PBEsol gives a (001)-oriented rutile HfO2 surface (d_slab = 6.4 Å) a calculated band gap Eg of 4.24 eV. Measurements on bulk HfO2 (monoclinic, P21/c) find a band gap of 5.7 eV.
optB86b-vdW gives chalcopyrite GaCuSe2 (remark: doubtful: it includes the strain energy of another functional's geometry) a formation enthalpy of -0.45 eV/atom. In the lab, GaCuSe2 (I-42d) shows a formation enthalpy of -316.6 kJ/mol.
r2SCAN predicts that the (001) surface of AgTcO4 (I41/a) (11.1 Å film) has a calculated Eg (direct) of 1.393 eV.
MACE-MPA-0 (machine-learned potential) gives AlCuAg (P3m1) (remark: without LO-TO splitting) a maximum zone-center phonon frequency (no LO-TO splitting) of 257 1/cm.
rev-vdW-DF2 predicts that a neutral W interstitial in 2H-WSe2 (P63/mmc) (24-atom cell) (remark: doubtful: the cells may differ in a second way, such as a distortion that only some of them made, so their differences needn't come from the stated change) has a calculated gap between the highest occupied and lowest unoccupied levels of 0.151 eV.
PBE+D3 gives AlIn2As3 (Pm) (remark: doubtful: it includes the strain energy of another functional's geometry) a formation enthalpy of -0.31 eV/atom.
r2SCAN predicts that AlN (F-43m) has a calculated Eg (direct) of 4.816 eV. In the lab, AlN (F-43m) shows a smallest direct gap of 5.93 eV (film, spectroscopic ellipsometry).
SevenNet-l3i5 (machine-learned potential) predicts that ordered Mg0.25Cd0.75S0.25Se0.75 (R3m) (remark: without LO-TO splitting) has a maximum zone-center phonon frequency (no LO-TO splitting) of 280 1/cm.
r2SCAN predicts that a (11-20)-oriented ferroelectric NbLiO3 surface (d_slab = 7.8 Å) has an IP of 7.50 eV.
HSE06 predicts that a (110)-oriented Si surface (7.7 Å film with H-terminated surfaces) has an EA of 3.30 eV.
r2SCAN+D3(BJ) gives a sheet of Bi2Te3 (R-3m) (2 layers) an IP of 5.10 eV. As measured, Bi2Te3 (R-3m) has an ionisation energy of 5.3 eV (photoemission threshold).
r2SCAN gives Al4Cu (C2/m) a mean density of states in a window of roughly ±0.2 eV centred on EF of 0.337 states/eV per atom.
r2SCAN predicts that Zn6P3I2Br (P31m) has an atomic volume of 25.6 Å3/atom.
PBEsol gives a (10-10)-oriented Sn2CuCo surface (P-3m1) (d_slab = 13.8 Å) a mean density of states in a window of roughly ±0.2 eV centred on EF of 0.693 states/eV per atom.
PBEsol predicts that a (010)-oriented Ti2SO surface (Imm2) (d_slab = 12.2 Å) has a calculated band gap Eg of 0.00 eV.
vdW-DF-C09 gives a (010)-oriented MnRhS4 surface (P2_1/c) (d_slab = 5.5 Å) (remark: doubtful) a mean density of states in a window of roughly ±0.2 eV centred on EF of 0.508 states/eV per atom.
WC gives Sn at a substitutional site in hexagonal-diamond Ge (1 of 36 replaced) (remark: doubtful: it includes the strain energy of another functional's geometry) a ΔE_sub of 0.22 eV.
PBE predicts that a substitutional N impurity at the O site (site 2 of 4) in ordered Ba0.5Sr0.5TiO3 (P4mm) (1 of 24 replaced) has a total spin magnetic moment of the cell of 1 μ_B.
PBEsol gives Ni2Co3Ru (P3m1) a calculated band gap Eg of 0.00 eV.
PBEsol predicts that a (10-10)-oriented Ga2ZnNi surface (P-3m1) (d_slab = 6.7 Å) has a surface energy per unit area of 1.01 J/m^2.
PBEsol predicts that the (010) surface of marcasite-type FeP2 (Pnnm) (16.8 Å film) (remark: doubtful) has an average nearest-neighbor distance of 2.204 angstrom, a distance between the top and bottom atomic planes of the slab of 15.60 angstrom and a smallest interatomic separation of 2.116 angstrom.
PBE+D3(BJ) gives KCl (Pm-3m) a modulus of rigidity (Hill average) of 12.45 GPa, an aggregate Young's modulus Y (VRH) of 31.55 GPa, an elastic constant C11 of 54.14 GPa, an elastic constant C12 of 6.82 GPa, an elastic constant C44 of 7.86 GPa and a Poisson's ratio (Voigt–Reuss–Hill average) of 0.267. As measured, KCl (Fm-3m) has a shear modulus of 9.47 GPa (300 K, isotropic average from single-crystal constants). As measured, KCl (NaCl structure, Fm-3m) has a Young's modulus of 24.25 GPa (polycrystal, 298 K, Voigt-Reuss-Hill average of single-crystal constants, from single-crystal elastic constants). As measured, KCl (rocksalt, Fm-3m) has a Poisson's ratio of 0.29.
LDA predicts that a (0001)-oriented beta-Sn3N4 surface (d_slab = 8.6 Å) (remark: doubtful: it includes the strain energy of another functional's geometry) has a surface energy per unit area of 1.90 J/m^2.
r2SCAN predicts that CoPdSi (P-62m) has a mean density of states in a window of roughly ±0.4 eV centred on EF of 0.495 states/eV per atom, a spin polarisation in the vicinity of the Fermi level of -57.28 % and a maximum site-projected spin moment of 1.122 μ_B.
LDA gives a (100)-oriented ordered Sn0.5Si0.5O2 surface (Pmn2_1) (d_slab = 7.4 Å) a surface energy per unit area of 1.99 J/m^2.
LDA predicts that a neutral Mo vacancy defect in epsilon-MoO3 (32-atom supercell, O-rich conditions) (remark: doubtful: it includes the strain energy of another functional's geometry) has a formation energy of 2.01 eV.
LDA gives a (001)-oriented MnSe surface (Fm-3m) (d_slab = 7.7 Å) a spin polarisation in the vicinity of the Fermi level of 4.48 % and a maximum site-projected spin moment of 3.808 μ_B.
PBEsol gives a (10-10)-oriented ordered Al0.5Ga0.5N surface (R-3m) (d_slab = 3.4 Å) an IP of 5.22 eV.
HSE06@PBE predicts that a sheet of Sn3ZnO4 (Pmm2) (2 layers) (remark: doubtful) has an EA of 3.32 eV.
r2SCAN+rVV10 gives the (001) surface of IrSi (P213) (9.5 Å film) (remark: doubtful: it includes the strain energy of another functional's geometry) a surface energy per unit area of 1.73 J/m^2.
MACE-MPA-0 (machine-learned potential) gives Ga6AlInO12 (P1) an atomic volume of 11.2 Å3/atom.
PBE+D3(BJ) predicts that VSnS4 (C2/m) has a mean density of states in a window of roughly ±0.2 eV centred on EF of 0.436 states/eV per atom, a spin polarisation in the vicinity of the Fermi level of 57.84 % and a maximum site-projected spin moment of 0.775 μ_B.